{"formula": "rhombohedral barium hexafluorogermanate (BaGeF₆)", "sg": "R3̄m", "xc": "MACE-MPA-0 (machine-learned potential)", "remark": "without LO-TO splitting", "highest optical phonon frequency at Γ [cm⁻¹]": 584}
{"formula": "TaNb", "sg": "P4/nmm", "xc": "PBEsol", "computed E_gap [eV]": 0.00}
{"formula": "L12 NbCo3", "sg": "Pm-3m", "xc": "PBE", "average volume per atom [A^3/atom]": 12.0}
{"formula": "Ta2Nb2C2TeS", "sg": "Pmm2", "case": "+2% uniaxial strain along [010]", "xc": "PBE", "average volume per atom [A^3/atom]": 15.0}
{"formula": "B2 TiAu", "sg": "Pm-3m", "experimental value": "volume 17.23 Å³/atom (diffraction)", "xc": "LDA", "remark": "doubtful", "average volume per atom [A^3/atom]": 16.3}
{"formula": "orthorhombic VTaSi₂", "sg": "Pmmm", "xc": "SCAN", "computed E_gap [eV]": 0.00}
{"formula": "tetragonal Fe₂CoNi", "sg": "P4/mmm", "xc": "PBEsol", "average v_F [10⁵ m/s]": 3.099, "maximum site-projected spin moment [μB]": 2.513}
{"formula": "monoclinic Hf₂Ti₃VN₆", "sg": "Cm", "xc": "PET-OMAD-S (machine-learned potential)", "heat of formation [eV/atom]": -1.81}
{"formula": "rutile niobium dioxide", "case": "at 8 GPa", "xc": "PBEsol", "electronic density of states near the Fermi level (within about 0.2 eV) [states/eV per atom]": 0.473}
{"formula": "trigonal GeSi₃C₃Sn", "sg": "P3m1", "xc": "PBEsol", "heat of formation [eV/atom]": 0.37}
{"formula": "SnSi3O8", "sg": "C2/m", "case": "-2% biaxial strain in the (010) plane", "xc": "PBEsol", "average volume per atom [A^3/atom]": 8.6}
{"formula": "WSSe", "case": "sheet", "xc": "PBEsol", "remark": "doubtful", "E_vac − E_CBM [eV]": 3.29}
{"formula": "YNiC2", "sg": "Amm2", "case": "-1% biaxial strain in the (001) plane", "xc": "PET-OMAD-S (machine-learned potential)", "average volume per atom [A^3/atom]": 11.7}
{"formula": "rhombohedral Ta₃MoVC₅", "sg": "R3m", "xc": "PBEsol", "electronic density of states near the Fermi level (within about 0.2 eV) [states/eV per atom]": 0.440}
{"formula": "MoSi2-type Hf₂Cu", "sg": "I4/mmm", "xc": "r2SCAN", "electronic density of states near the Fermi level (within about 0.2 eV) [states/eV per atom]": 0.457, "average v_F [10⁵ m/s]": 4.116}
{"formula": "trigonal potassium hexafluorotitanate(IV) (K₂TiF₆)", "sg": "P3̄m1", "case": "+1.5% shear strain between [11-20] and [1-100]", "xc": "PBEsol", "total (electronic + ionic) dielectric constant": 9.9}